Simulation summary

[SevenNet-l3i5+D3(BJ) (machine-learned potential)] Si5GeN8 in Pm, -1.5% biaxial strain in the (001) plane: volume per atom = 11 A^3/atom
[DFT-PBE] lithium tantalum oxide Li₅TaO₅ in No. 12, uniaxial [100] strain of +0.75%: a = 9.894 angstrom, cell length b = 4.011 angstrom, c-axis length = 5.846 angstrom, volumetric mass density = 4.471 g/cm^3, mean NN distance = 1.978 angstrom, distance from oxygen to the closest atom in its first coordination shell = 1.959 angstrom
[DFT-PBE] intermetallic Al₃AgSn in No. 8 (remark: without LO-TO splitting): highest-frequency Γ mode without LO–TO splitting = 316 cm^-1
[DFT-PBEsol] Mg1 S1 Se1 Zn1 in No. 156, +2.4% isotropic strain within the (0001) plane: mh* (harmonic average over directions) = 0.358 mₑ, strain energy per atom = 8.074 meV/atom, avg. in-plane stress (+ = tension) = 2.403 GPa
[DFT-PBE] wurtzite GaP in P63mc, +0.75% biaxial strain in the (0001) plane: computed bandgap energy = 1.2 eV [experiment: GaP (P63mc): band gap = 2.19 eV (nanostructure, film, 10 K, photoluminescence excitation)]
[DFT (LDA)] Ge1 Si2 in No. 15 (remark: doubtful): CBM effective mass = 0.27 mₑ
[DFT-PBEsol] tungsten molybdenum silicide W₂MoSi₆ in No. 21, -2.4% isotropic strain within the (100) plane: lowest ω_opt(Γ) (< 0 if imaginary) = 161.4 cm^-1
[PBE+D3(BJ)] 2H-SnS₂, -1% isotropic strain within the (0001) plane: volume per atom = 22 A^3/atom